First-principles data

Within r²SCAN+rVV10, MnTa2 [I4/mmm] is found to have a density of states within about 0.2 eV of the Fermi level of 0.342 states/eV per atom and a mean Fermi velocity of 6.667 10⁵ m/s. Within DFT (PBEsol), Co4NiNb [F-43m] is found to have a bulk modulus of 227 GPa. Within SevenNet-l3i5 (machine-learned potential), B27 TiSi (+1% (001) biaxial strain, out-of-plane dimension fixed) is found to have an energy relative to the unstrained cell of 3.211 meV/atom and a mean in-plane stress, positive in tension of 3.362 GPa. Within r²SCAN-L, Al2Fe7 [P-3m1] is found to have a magnetic moment of 1.77 μB per atom. Within HSE12s+SOC, In2Cu2Co2TiZr [P-4m2] ((110) biaxial strain, ε = -1.6%) is found to have a density of states within about 0.2 eV of the Fermi level of 0.411 states/eV per atom, an energy relative to the unstrained cell of 4.061 meV/atom and a mean in-plane stress, positive in tension of -2.555 GPa. Within BEEF-vdW, Hf2ScLuGe8 [Cm] is found to have a calculated band gap of 0.00 eV. PdNi3 [I4/mmm] was studied in DFT-LDA, where its magnetic moment equals 0.56 μB per atom. As measured, Ni0.75Pd0.25 (alloy, Fm-3m) has a saturation moment per atom of 0.59 μB. Cs2SrZn2Se2S2 [C2/m] was studied in r2SCAN meta-GGA, where its density equals 4.372 g/cm³, its mean distance to the nearest neighbour equals 2.690 Å, its lattice constant a equals 16.36 Å, its lattice constant b equals 4.195 Å, its lattice constant c equals 8.291 Å and its β of the conventional cell equals 109.5 °.